Simulation summary

At the r2SCAN+D3(BJ) level, neutral V_Pt in PtPdAgB in #160 (28-atom cell, from the pure elements) shows an E_form of 1.53 eV.
At the DFT-PBEsol level, the (010) face of TaRh₂ in #65 (11.9 Å film) shows a density of states within about 0.2 eV of the Fermi energy of 0.572 states/eV per atom.
At the DFT-HSE06 level, neutral V_Se (site 1 of 2) in WMo₃Se₂Te₆ in #8 (24-atom cell) shows a calculated occupied-unoccupied gap of 0.174 eV.
At the r2SCAN+rVV10 level, the (11-20) face of Sc₄PtNi₂Au in #166 (6.8 Å film) shows an E_vac − EF of 3.66 eV.
According to DFT-PBEsol, Y2Sb4O8BrCl in I4/mmm has a K0 of 83 GPa.
At the DFT-HSE06 level, Rb₃TiCl₆ in #148 shows a formation enthalpy of -2.05 eV/atom.
At the DFT (LDA) level, a free-standing 2D crystal of Ge₂Te₃ in #166 (1 layer) shows an energy of cleavage of 0.37 J m⁻².
At the DD-RSH-CAM level, Os_Fe in FePS in #14 (1 in 12) shows a calculated largest energy gap near the Fermi level of 0.623 eV and a calculated occupied-unoccupied gap of 0.623 eV. Experiment gives undoped FePS (arsenopyrite type, P21/c) a band gap of 0.25 eV (ceramic, thermal gap, from resistivity above 500 K, resistivity vs temperature).
At the PET-MAD-S 1.6 (machine-learned potential) level, Y₃RhGa₃Sn₂ in #189 shows an arithmetic mean of the Voigt and Reuss shear moduli of 44.32 GPa, a Young's modulus (Voigt–Reuss–Hill average) of 109.7 GPa, an elastic stiffness constant C11 of 105.2 GPa, an elastic stiffness constant C12 of 39.66 GPa, an elastic stiffness constant C13 of 46.64 GPa and an elastic stiffness constant C33 of 169.0 GPa.
At the r2SCAN+D3(BJ)-ATM level, MgV₂O₄ in #141 shows a largest local magnetic moment (spin contribution) of 1.562 μ_B. Experiment gives it an ordered moment of 0.7 μB (for V, neutron diffraction).
At the DFT-r2SCAN level, Sc_Ca in CaIn₃ in #194 (1 in 6) shows a cell length a of 6.702 Å, a c of 5.208 Å, a mean dopant–neighbour distance over the 12 closest atoms of 3.257 Å and a volumetric strain based on volume per atom of -2.293 %.
At the DFT-HSE06 level, a neutral Ag-on-Al antisite in Au2Ag5Al in Pbam (32-atom cell) shows a density of states within about 0.4 eV of the Fermi energy of 0.226 states/eV per atom.
According to DFT-PBEsol, SbAs₃N₄O₄ in #1 has a directionally averaged hole effective mass (harmonic mean) of 2.105 m_e, an arithmetic mean of the Voigt and Reuss shear moduli of 19.48 GPa, a Young's modulus (Voigt–Reuss–Hill average) of 48.88 GPa, a highest Γ-point phonon frequency of the simulation cell of 941.6 cm⁻¹, a ΔE_mix vs. Cc SbNO and Cc AsNO of 0.609 meV/atom and a Poisson's ratio νH in the Hill approximation of 0.255.
At the PBEsol+DMFT level, V5S4 in I4/m shows a maximum dynamically screened moment of a d shell in the paramagnetic state of 0.243 μ_B and a largest unscreened (instantaneous) d-shell local moment of 1.857 μ_B.
At the DFT-r2SCAN level, Cu3NiV4O14 in P1 shows a Debye temperature from elastic constants of 404.1 K.
At the DFT-PBEsol level, the (100) face of Zr₂VSi₂ in #127 (6.6 Å film) shows a surface energy γ of 2.60 J m⁻².
According to SCAN, As_Se (next to 3 Al) in a sheet of InAlSe₃ (8.33% As) (remark: doubtful) has an E_vac − EF of 6.50 eV.
According to DFT-PBEsol, Cd_In (next to 4 As) in In₃Ga₂As₂Sb₃ in #22 (1 in 9) has a substitution energy of 0.56 eV.
According to DFT-HSE06, Zn_Ga in ordered GaP₀.₇₅As₀.₂₅ in #121 (6.25% Zn) has a calculated largest energy gap near the Fermi level of 1.899 eV and a calculated occupied-unoccupied gap of 0.000 eV. As measured, GaP0.75As0.25 (alloy, F-43m) has a band gap of 2.12 eV (300 K, indirect, single-crystal epitaxial film, optical measurement).
At the DFT-HSE06 level, Ru₃RhPt₂ in #156 shows a calculated band gap of 0.00 eV.
At the r2SCAN+rVV10 level, Fe_Mo (next to 12 Al) in TiMo₂Al₈ in #8 (1 in 10) (remark: doubtful: it includes the strain energy of another functional's geometry) shows a substitution energy of 1.06 eV.
At the PBEsol+DMFT level, the (100) face of ThCr2Si2-type NdCo₂P₂ (7.6 Å film) shows a maximum dynamically screened moment of a d shell in the paramagnetic state of 0.167 μ_B, a largest unscreened (instantaneous) d-shell local moment of 1.380 μ_B and a m*/m_band of 1.222.
At the DFT-PBEsol level, Co_Ni (next to 4 Fe, 4 Ni and 4 Pt) in Fe₃Pt₂Pd₂Ni₃ in #99 (6.67% Co) shows a cell length a of 2.648 Å, a c of 17.98 Å, a mean dopant–neighbour distance over the 12 closest atoms of 2.582 Å and a volumetric strain based on volume per atom of 0.043 %.
At the DFT-r2SCAN level, a neutral Li interstitial in KLaTi2O6 in P4/mmm (40-atom cell, from the pure elements) shows an E_form of 0.69 eV.
According to DFT (LDA), YFBr₂ in #194 has a volume per atom of 22.1 Å^3/atom.
According to DFT-HSE06, Sb_Te (site 1 of 4) in WTiMo₂Te₈ in #187 (1 in 24) has a density of states within about 0.4 eV of the Fermi energy of 0.217 states/eV per atom.
At the r2SCAN+D3(BJ) level, Zn_In in InGa₇Se₆S₂ in #156 (1 in 4) shows a cell length a of 3.742 Å, a c of 31.73 Å, a mean dopant–neighbour distance over the 4 closest atoms of 2.431 Å and a volumetric strain based on volume per atom of -1.254 %.
At the DFT-HSE06 level, neutral V_In (site 6 of 6) in In₆Al₂N₅P₃ in #8 (32-atom cell, from the pure elements) (remark: doubtful: it includes the strain energy of another functional's geometry) shows an E_form of 6.54 eV.
According to rVV10, the (100) surface of BaIrCu in C2/m (5.3 Å film) (remark: doubtful: it includes the strain energy of another functional's geometry) has a surface energy γ of 0.69 J m⁻².
According to DFT-r2SCAN, Pt_Li in lithium niobite in #194 (1 in 8) (remark: doubtful) has a substitution energy of 6.06 eV.
At the GW (G0W0 from r2SCAN) level, Ir substituting for Si (site 1 of 2) in SiO2 in Ibam (16.7% Ir) shows a calculated largest energy gap near the Fermi level of 3.104 eV and a calculated occupied-unoccupied gap of 3.104 eV. Experimentally, undoped SiO2 (hexagonal, P3121) has a band gap of 8.9 eV (direct).
According to DFT-PBEsol, K_Sr in cubic strontium ferrate(IV) (1 in 8) has a density of states within about 0.4 eV of the Fermi energy of 0.255 states/eV per atom, a spin polarisation near the Fermi level of -26.27 % and a largest local magnetic moment (spin contribution) of 2.486 μ_B.